[PBEsol] CaMgZnAl (F-43m): bulk modulus = 46 GPa
[HSE06] CuAlCl4 (I-4): theoretical band gap = 4.64 eV [experimental value: CuAlCl4 (P-42c): optical gap 4.39 eV (powder, diffuse reflectance)]
[HSE06] SnGe7 (I-42m) (remark: doubtful): theoretical band gap = 0.30 eV [experimental value: SnGe7 (alloy, Fd-3m): band gap 0.46 eV (film, 295 K, photoluminescence peak)]
[rVV10] HfZrTiO6 (P3m1): hole mass (harmonic mean over directions) = 4.626 m_e
[PBEsol] TaMo2Mn (Immm): transverse speed of sound in a polycrystal = 2.974 km/s, elastic Debye temperature = 404.7 K
[r²SCAN+rVV10] GeAl2O4 (Ama2): volume = 13.5 Å³ per atom
[AM05] HfNiAg (I4mm): volume = 15.7 Å³ per atom
[r2SCAN] Ta2Cu (Fmmm): density of states within about 0.2 eV of the Fermi level = 0.706 states/eV per atom, mean Fermi velocity = 4.701 10⁵ m/s
[PET-OMat-S (machine-learned potential)] Mg2ZnN2 (I4/mmm), at 4 GPa: volume = 11.8 Å³ per atom
[HSE06] TaAgPtPd (I-4m2): volume = 15.8 Å³ per atom
[HSE06] CrZnSn2O6 (R3): density of states within about 0.2 eV of the Fermi level = 0.114 states/eV per atom, spin polarisation near the Fermi level = 58.81 %, largest spin moment on one atom = 2.991 μB
[PET-MAD-S 1.6 (machine-learned potential)] Zr2GeC (R-3m): elastic constant C44 = 62.58 GPa, Poisson's ratio (Hill average) = 0.321, longitudinal speed of sound in a polycrystal = 5.886 km/s, transverse speed of sound in a polycrystal = 3.025 km/s, elastic Debye temperature = 395.7 K
[PBEsol] TiMn2Ga (Fm-3m), +1.2% biaxial strain in the (001) plane (remark: doubtful): lowest optical phonon at the zone centre (negative if imaginary) = 208.1 cm⁻¹
[HSE06] ZrGe4SiN8 (R3m): theoretical band gap = 2.71 eV
[HSE06] HfTi2V6Mn3 (Immm), -1.2% biaxial strain in the (001) plane: volume = 13.3 Å³ per atom
[MS-PBEl] YAgSi (P63mc): volume = 20.5 Å³ per atom